rock salt cadmium sulphide, +1.5% (001) biaxial strain; DFT (r2SCAN); volume 21 A^3/atom [expt.: unstrained CdS (F-43m): volume 24.81 Å³/atom (diffraction)]
BaPtPb (P-6m2, No. 187); LAK; density of electronic states g(E) within roughly 0.2 eV on either side of the Fermi level 0.583 states/eV per atom; average band velocity magnitude at EF 5.915 10⁵ m/s
Sr2BiNbO6 (Amm2, No. 38); r2SCAN+rVV10; electron effective mass m* 0.83 m_0
delta′-dititanium nitride (I4_1/amd, No. 141), -3% (001) biaxial strain; DFT (PBE); volume 12 A^3/atom [expt.: unstrained Ti2N (I41/amd): volume 12.58 Å³/atom (diffraction)]
VTiSSe3 (P3m1); rev-vdW-DF2; volume 20 A^3/atom
BaSrSnTiO6 (Pmm2); DFT (LDA); theoretical electronic band gap 2.9 eV
CdPbO2 (P4mm); PBE+D3(BJ) (remark: doubtful); electron effective mass m* 0.69 m_0
V3MnCP2 (P-62m, No. 189); DFT (PBE); maximum spin magnetic moment on a single atom 1.750 Bohr magnetons